Calculated properties

NbS₄Ta [#164] ((0001)-plane biaxial strain: -1%) was studied in r2SCAN meta-GGA, where its calculated energy gap equals 0.00 eV.
Experiment gives unstrained CaMoO4 (tetragonal scheelite, I41/a) a band gap of 3.79 eV (powder, UV-vis diffuse reflectance). Within HSEsol, scheelite-type calcium molybdate ((100)-plane biaxial strain: +0.8%) is found to have a calculated energy gap of 4.98 eV.
Within DFT-LDA, Ba3ZnO4 [Amm2] is found to have a calculated energy gap of 1.33 eV.
Within HSE06 hybrid DFT, Zn3Mg3Se5Te [C2/m] is found to have a calculated energy gap of 0.37 eV.